Task: estimate the PET-OMat-S (machine-learned potential) result for NiCo3GeSi3 in Pm, monoclinic.
Answer: bulk modulus B_0 172 GPa

Task: estimate the PET-OMat-S (machine-learned potential) result for ordered Hf0.5Zr0.5N in P3m1, trigonal.
Answer: bulk modulus B_0 237 GPa

In the lab, K (Im-3m) shows a bulk modulus of 3.2 GPa (isothermal).
Task: estimate the r²SCAN+D4 result for bcc K.
Answer: bulk modulus B_0 4 GPa

Task: estimate the PET-OMAD-S (machine-learned potential) result for InBGaAl2As5 in R3m, rhombohedral.
Answer: bulk modulus B_0 69 GPa

Task: estimate the PET-OMat-S (machine-learned potential) result for HgMg3STe3 in P3m1, trigonal.
Answer: bulk modulus B_0 37 GPa

Q: What does PET-OMat-S (machine-learned potential) give for ordered Hf0.2Ti0.8N in I4/m, tetragonal?
A: The bulk modulus B_0 is 264 GPa.

Task: estimate the DFT-PBE result for InGa3As4 in P3m1.
Answer: bulk modulus B_0 56 GPa

Q: What does PET-OMat-S (machine-learned potential) give for Li3Cu5 in P3m1?
A: The bulk modulus B_0 is 71 GPa.

In the lab, Tc (P63/mmc) shows a bulk modulus of 288 GPa (X-ray diffraction in a diamond anvil cell to 67 GPa).
Task: estimate the DFT-PBE result for hcp Tc in P63/mmc.
Answer: bulk modulus B_0 302 GPa

Q: What does DFT-r2SCAN give for CuNa3I4 in P-43m, cubic?
A: The bulk modulus B_0 is 16 GPa.

Task: estimate the DFT-PBEsol result for WTaC in P3m1, trigonal (constrained to the HfWC lattice).
Answer: bulk modulus B_0 213 GPa

Task: estimate the MACE-MPA-0 (machine-learned potential) result for Sn2Cu5Ag in Pm, monoclinic.
Answer: bulk modulus B_0 96 GPa

Task: estimate the Stillinger-Weber (force field) result for Hg2Zn2SeTe3 in Pm, monoclinic.
Answer: bulk modulus B_0 52 GPa

Q: What does MACE-MPA-0 (machine-learned potential) give for Ga2NP in P3m1, trigonal?
A: The bulk modulus B_0 is 67 GPa.

Q: What does SevenNet-l3i5 (machine-learned potential) give for ordered CuCl0.5Br0.5 in P3m1, trigonal?
A: The bulk modulus B_0 is 47 GPa.

Task: estimate the MACE-MPA-0 (machine-learned potential) result for HfTi4Cr2N7 in R3m.
Answer: bulk modulus B_0 230 GPa

Task: estimate the PET-MAD-S 1.6 (machine-learned potential) result for Cd2HgZn2S5 in Cm.
Answer: bulk modulus B_0 64 GPa

Measurements on Ta (Im-3m) find a bulk modulus of 200 GPa.
Q: What does MACE-MPA-0 (machine-learned potential) give for alpha-Ta?
A: The bulk modulus B_0 is 203 GPa.

Q: What does vdW-DF give for CdAs2O6 in P-31m, trigonal?
A: The bulk modulus B_0 is 120 GPa.

Q: What does PET-OMat-S (machine-learned potential) give for Sb5AlP6 in Pm, monoclinic?
A: The bulk modulus B_0 is 29 GPa.

In the lab, ScN (Fm-3m) shows a bulk modulus of 221 GPa (powder, synchrotron XRD in a diamond anvil cell to 53.9 GPa).
Task: estimate the DFT-r2SCAN result for ScN in Fm-3m, cubic (constrained to the InN lattice).
Answer: bulk modulus B_0 137 GPa

Task: estimate the DFT-r2SCAN result for ordered Na0.5Li2.5Sb in P3m1, trigonal.
Answer: bulk modulus B_0 28 GPa

Task: estimate the MACE-MPA-0 (machine-learned potential) result for NbHf3N4 in P4/mmm, tetragonal.
Answer: bulk modulus B_0 286 GPa

In the lab, Co (Fm-3m) shows a bulk modulus of 187 GPa (fcc).
Q: What does DFT-PBE give for Co in Fm-3m?
A: The bulk modulus B_0 is 211 GPa.

In the lab, Sn3N4 (γ, spinel, Fd-3m) shows a bulk modulus of 149 GPa (equation of state).
Task: estimate the SevenNet-0+D3(BJ) (machine-learned potential) result for Sn3N4 in I-43d.
Answer: bulk modulus B_0 78 GPa

Experiment gives unstrained SnSe (alpha-SnSe, GeS type, orthorhombic Pnma) a bulk modulus of 31.1 GPa (synchrotron powder XRD in DAC).
Task: estimate the DFT-PBE result for SnSe in Fm-3m (on the lattice of GeSe).
Answer: bulk modulus B_0 106 GPa

Task: estimate the PBE+D3(BJ) result for Mg2PBr in R3m, rhombohedral.
Answer: bulk modulus B_0 32 GPa

Task: estimate the MACE-MPA-0 (machine-learned potential) result for ZrSiCSn in Pmn2_1, orthorhombic.
Answer: bulk modulus B_0 88 GPa

Measurements on BP (diamond-like, F-43m) find a bulk modulus of 174 GPa.
Task: estimate the PBE+D3(BJ) result for BP in R-3m, rhombohedral.
Answer: bulk modulus B_0 169 GPa

Q: What does rigid-ion Morse (force field) give for Zr2TiSiO8 in I-4m2?
A: The bulk modulus B_0 is 231 GPa.

Q: What does DFT-r2SCAN give for TiSiO4 in Cmmm?
A: The bulk modulus B_0 is 269 GPa.

Task: estimate the DFT-PBEsol result for In3ScN4 in P3m1 (on the lattice of In3AlN4).
Answer: bulk modulus B_0 183 GPa